DFT results

tetragonal HgAg$_{2}$I$_{4}$ (P$\bar{4}$2m, No. 111) / PET-OMAD-S (machine-learned potential) / elastic stiffness coefficient c$_{44}$: 8.64 GPa / Hill-averaged Poisson ratio: 0.330 / longitudinal acoustic velocity (polycrystalline average): 1.803 km s⁻¹ / speed of sound (shear waves, polycrystal): 0.907 km s⁻¹ / Debye temperature derived from elastic moduli: 91.35 K; vs lab value: HgAg2I4 (I-4): Debye temperature = 82 K (from elastic constants, longitudinal and transverse sound velocities)